Simulation summary

intermetallic WMn₂Ga (Fm-3m); MACE-MPA-0 (machine-learned potential); formation energy -0.1 eV per atom
CdMg₃SeTe₃ (R3m), pressurized to 2 GPa; HSE06; volume 31 Å³ per atom
In₃Al₃As₂Sb₄ (P3m1); PBEsol; lowest optical phonon at the zone centre (negative if imaginary) 25.34 cm⁻¹
Cs₃Rb₃Cl₂Br₄ (C2); HSE12; volume 44 Å³ per atom
intermetallic Mg₆AgGa₂ (P-62m); r2SCAN; formation energy -0.1 eV per atom
potassium lutetium oxide KLuO₂ (P6₃/mmc), [1-100]–[11-20] shear strain: +2.25%; MACE-MPA-0 (machine-learned potential) (remark: without LO-TO splitting); highest zone-center phonon frequency 518 cm⁻¹
Cu2CdSiS4 (Pmn21), at 10 GPa; HSE06; volume 18 Å³ per atom [expt.: Cu2CdSiS4 (Pmn21) at ambient pressure: volume 19.24 Å³/atom (diffraction)]
CaZnPN (P4/nmm); vdW-DF-cx; density of states within about 0.2 eV of the Fermi level 0.179 states/eV per atom